Computed values

Ag3 Cd1 Mg6 (P21/m, monoclinic), (100) slab by r2SCAN → workfunction 3.73 eV
Br9 Nb2 S4 Tl5 (Immm, orthorhombic) by r2SCAN+rVV10 → crystal density 5.94 g/cm3, E_compound − E_competing phases 3 meV per atom, cohesion energy 3.50 eV/atom
BaAg2In2 (Pnma) by r2SCAN → net magnetic moment μ 0.00 μB per atom
Be4 Cd1 Te5 (I-4m2, tetragonal), Ag(Cd) by the study of a defect (r2SCAN+rVV10, against HSE06's band edges) → formation energy of the defect with the Fermi level at mid-gap, under growth conditions that favour it -0.53 eV
O7 Sr3 Zr2 (I4/mmm, tetragonal) by HSE06 → n-type Fermi surface complexity factor Nv*K* from HSE06 2.7, HSE06 electron effective mass along the lightest direction 0.36 mₑ, largest principal electron effective mass (HSE06) 36.39 mₑ, minimum same-k energy spacing from the lowest conduction band to the next near the conduction band minimum in HSE06 0.17 eV, assured electron Fermi-surface complexity factor Nv*K* at the HSE06 level 2.7, assured HSE06 electron DOS effective mass 1.04 mₑ
LaNi2As2 (I4/mmm) by r2SCAN → volume 17.3 Å³ per atom
Dy1 Sb1 Se1 Te2 (R3m, rhombohedral) by r2SCAN+rVV10 → crystal density 6.55 g/cm3, E_compound − E_competing phases 37 meV per atom
CaCu5-type ThNi5 by r2SCAN → E_f -0.36 eV/atom [experiment: formation enthalpy -209 kJ/mol (give or take 0.02, by direct synthesis calorimetry)]
rutile molybdenum dioxide by r2SCAN+U+rVV10 → highest magnetic moment on any atom 1.23 μB, magnetization 0.68 T, modulus of the electron spin polarization P(EF) 100 %, energy gain of the FM state over the most stable alternative spin configuration 98 meV per magnetic atom
Fe1 Mo24 W7 (Fm-3m, cubic) by r2SCAN → bulk modulus B0 277 GPa
B2 Ba2 Cl1 O6 Y1 (P21/m, monoclinic) by r2SCAN+U, at the ground state's structure → estimated energy of the trivalent cerium 5d state below the bottom of the conduction band 0.49 eV
Cu5In (P-62m) by r2SCAN → modulus of elasticity in shear 37 GPa, Young's modulus 101 GPa
Ag1 Cu1 Ge1 Hg1 Te4 (I-4, tetragonal) by r2SCAN → volume 30.4 Å³ per atom
In6 Mo1 O12 (R-3, rhombohedral), vanadium substituting for In by r2SCAN, against HSE06's band edges → donor ionisation energy (EC − ED) 0.82 eV, ionisation energy of the defect's deepest level with respect to the closer band edge 0.98 eV
Er3CuAl3Si2 (P-62m), (11-20) surface by LDA → γ_surf 1.57 J m-2
α-diniobium carbide (Pnma, orthorhombic) by LDA → crystal density 8.09 g/cm3, E_compound − E_competing phases -33 meV per atom, Fermi-level density of states 0.30 per eV per atom [experiment: Nb2C (L'3 type, P63/mmc): density 7.791 g/cm³ (X-ray density)]
Ru3 Ta2 (I4/mmm, tetragonal), (001) slab by r2SCAN → E_ads(H) from r2SCAN -0.549 eV
Mg6 O8 Sn1 (Fm-3m, cubic) by r2SCAN → volume 10.4 Å³ per atom
Mn1 Mo1 N2 (Pbcm, orthorhombic) by r2SCAN → net magnetic moment μ 0.00 μB per atom
Al1 B6 Nb2 (P6/mmm, hexagonal), (30-32) slab by r2SCAN → γ_surf 1.80 J m-2
Cd2 S1 Se2 Zn1 (Cmc21, orthorhombic) by HSEsol → computed minimum direct energy gap 1.92 eV, computed E_gap with SO coupling 1.84 eV, crystal density 5.37 g/cm3, E_compound − E_competing phases 22 meV per atom
B4 Hf3 (Immm, orthorhombic) by r2SCAN → surface energy of the easiest face's energetically favored termination at the upper limit of the B chemical potential 1.95 J m-2, work function of the most stable termination of the lowest-energy surface in the B-rich limit 3.51 eV
Rb2NaFeF6 (Fm-3m), (110) surface by r2SCAN+U → E_vac − E_VBM 7.07 eV
Ge1 Mg1 Ni1 (Pnma, orthorhombic) by r2SCAN → bulk modulus B0 107 GPa